compound & symmetry & case & method & remark & result & experiment \\
\hline
PdSbTe & P213 & (100) surface & RPBE & - & adsorption energy of O by RPBE 1.54 eV; adsorption energy of OH by RPBE 0.39 eV; adsorption energy of O less that of OH by RPBE 1.14 eV & - \\
NbN on nitride planes Al·Al·Al·Al·Al·Al·Al·Ga on GaN at −2.4% strain, In in channel plane 3 & - & - & our DFT code (PBE) & planes in order from the GaN & sheet density 21.3 10¹²/cm²; least buckling of a nitride plane 0.61 Å; depth of the electron gas 5.97 Å; subband splitting 1.17 eV & - \\
Pt13Cu2Zn5 & P4/mmm & - & r²SCAN & - & density 17.23 g/cm³; energy above competing phases 22 meV/atom; cohesive energy 4.81 eV/atom; states at Fermi level 0.87 per eV per atom & - \\
orthorhombic BeCN$_2$ & Cmc2$_1$ & - & r2SCAN+rVV10 & - & density 2.72 g/cm³; energy above competing phases -106 meV/atom; cohesive energy 5.94 eV/atom & - \\
trigonal Ba$_3$ZrTi$_2$O$_9$ & P$\bar{3}$m1 & - & r2SCAN+rVV10 & - & formation energy -3.54 eV per atom & - \\
Cu-on-Ir(111) slab (strain +1.5%, temperature 400 °C) & - & - & RPBE & - & lowest exchange energy with the second layer 0.88 eV; CO adsorption energy -0.797 eV & - \\
TaC on a 2.5 nm/0.5 nm HfO$_2$/SiO$_2$ gate dielectric (3 C in the O plane) & - & - & Tsu-Esaki tunnelling with the PBEsol/HSE06 barrier and PBEsol band mass & - & log10 of the gate leakage -6.39 A/cm² & - \\
tetragonal AcRu$_4$B$_4$ & P4$_2$/n & (100) surface & r²SCAN & - & surface energy 2.11 J/m² & - \\
tetragonal Na$_5$AuO$_2$Se & P4/mmm & (100) surface & HSE06, with the vacuum from r2SCAN+rVV10 & - & ionisation energy by HSE06 4.58 eV; electron affinity by HSE06 1.80 eV & - \\
{Ca6Tb6}[Al4Zr4](Al10Si2)O48:Ce & - & - & VASP (LDA) & - & emission energy 2.640 eV; vibrational width at 300 K 221 meV & - \\
rhombohedral YAl(BO$_3$)$_2$ & R$\bar{3}$ & - & GW (G0W0@r2SCAN) & - & calculated band gap 8.81 eV & - \\
Heusler Rh2CuSn & Fm-3m & (110) surface & GGA-PBE & - & surface energy 1.51 J/m² & - \\
orthorhombic ZnAlF$_5$ & Cmcm & - & r²SCAN & - & formation energy -3.28 eV per atom & - \\
tetragonal K$_2$NiH$_4$ & I4/mmm & native hydrogen interstitial & r2SCAN, against HSE06's band edges & - & defect's deepest level, from the nearer band edge 1.02 eV; interstitial hydrogen's donor level below the conduction-band bottom 2.06 eV; defect's acceptor level, above the valence-band top 2.65 eV & - \\
β-PbF$_2$ & - & (331) surface & r²SCAN & - & surface energy 0.28 J/m² & - \\
tetragonal PbTiO$_3$ & P4mm & - & r2SCAN+rVV10 & - & volume 12.7 Å³ per atom & volume = 12.63 Å³/atom (diffraction) \\